First-principles data

1. AlGa6InN8 [Cm], -1.5% [100] uniaxial strain: PET-OMAD-S (machine-learned potential) cell volume per atom 11.7 Å³/atom
2. O4VW [Cmmm], FM state: GGA-PBE cell volume per atom 10.9 Å³/atom
3. N7Ti4Zr3 [C2/m]: PET-OMAD-S (machine-learned potential) cell volume per atom 10.4 Å³/atom
4. Hg6S2Se3Te [P3m1]: GGA-PBEsol cell volume per atom 28.7 Å³/atom
5. Al5As6Ga [Pmm2]: MACE-MPA-0 (machine-learned potential) cell volume per atom 23.4 Å³/atom
6. O6Pb2SnTi [Amm2]: GGA-PBE cell volume per atom 13.8 Å³/atom
7. KNa2Cl3 [Immm], +3% uniaxial strain along [100]: GGA-PBEsol cell volume per atom 25.0 Å³/atom
8. ordered LiCl0.75Br0.25 [Cmmm]: vdW-DF2 cell volume per atom 18.9 Å³/atom
9. ordered Sn0.125Ge0.625Si0.25 [R3m], (0001) plane strained biaxially by +1.5%: GFN1-xTB (tight binding) cell volume per atom 25.1 Å³/atom
10. SeSn3Te2 [P-3m1]: GGA-PBE cell volume per atom 31.1 Å³/atom
11. GaLaO3 [Imma], (010) plane strained biaxially by +1.5%: GGA-PBEsol cell volume per atom 11.9 Å³/atom; vs experiment: unstrained GaLaO3 (Pnma): volume = 11.78 Å³/atom (diffraction)
12. Mg3Sb2 [P-3m1]: r²SCAN cell volume per atom 26.2 Å³/atom; vs experiment: volume = 26.18 Å³/atom (diffraction)
13. Br8Cs4FeLi [P4/mmm]: GGA-PBEsol cell volume per atom 42.6 Å³/atom
14. Mo2S3Se5W2 [P3m1]: LDA cell volume per atom 18.6 Å³/atom
15. GeHf2O8Ti [Cm]: SevenNet-0 (machine-learned potential) cell volume per atom 13.3 Å³/atom
16. SnSi7C8 [P3m1], +1.6% biaxial strain in the (0001) plane: PET-OMAD-S (machine-learned potential) cell volume per atom 11.3 Å³/atom